First-principles data

## Ti3AlO6 (space group R3)
GGA-PBEsol results
lattice constant a: 4.991 Å
lattice constant c: 13.66 Å
density: 4.504 g/cm³
mean distance to the nearest neighbour: 1.937 Å

## SrCaF4 (space group P4/mmm)
GGA-PBE results
remark: without LO-TO splitting
highest zone-center phonon frequency: 362 cm⁻¹

## Li2O (lithium oxide) (space group Fm-3m), under biaxial strain of +1.2% in the (110) plane
HSE06+D3(BJ) results
theoretical smallest direct gap: 6.933 eV

## MnS (space group P63mc), at 2 GPa
GGA-PBE results
remark: doubtful
density of states within about 0.2 eV of the Fermi level: 0.785 states/eV per atom
mean Fermi velocity: 2.395 10⁵ m/s
enthalpy relative to the NiAs type structure: 170.0 meV/atom

## Mn (space group Im-3m)
GGA-PBE results
remark: not the ground state
net magnetic moment: 0.85 μB per atom

## AgCu2Al (space group F-43m)
r²SCAN results
density of states within about 0.2 eV of the Fermi level: 0.252 states/eV per atom
mean Fermi velocity: 12.97 10⁵ m/s

## Lu2Te3 (space group R-3c)
r²SCAN results
theoretical smallest direct gap: 1.674 eV

## Pb3Zr2O7 (lead zirconium oxide) (space group I4/mmm), 12 GPa
revPBE results
volume: 14.5 Å³ per atom

## Ti8C5 (titanium carbide) (space group R-3m)
GGA-PBE results
lattice constant a: 6.135 Å
lattice constant c: 14.88 Å
density: 4.552 g/cm³
mean distance to the nearest neighbour: 2.115 Å
shortest distance from Ti to its first shell of neighbours: 2.105 Å
longest distance from Ti to its first shell of neighbours: 2.166 Å
lab value: a = 6.115, c = 14.9 Å (trigonal ordered)

## B2 MnNi, under biaxial strain of -1.2% in the (110) plane
MEAM (force field) results
remark: not the ground state
volume: 11.5 Å³ per atom
lab value: unstrained MnNi (Pm-3m): volume 13.23 Å³/atom (diffraction)

## FeSi-type RuSi
DFT-LDA results
remark: doubtful: it includes the strain energy of another functional's geometry
formation energy: -0.66 eV per atom
lab value: RuSi (phase not stated): formation enthalpy -67 kJ/mol (298 K)

## Nb2VN3 (niobium vanadium nitride) (space group P-6m2)
PET-OMat-S (machine-learned potential) results
volume: 10.3 Å³ per atom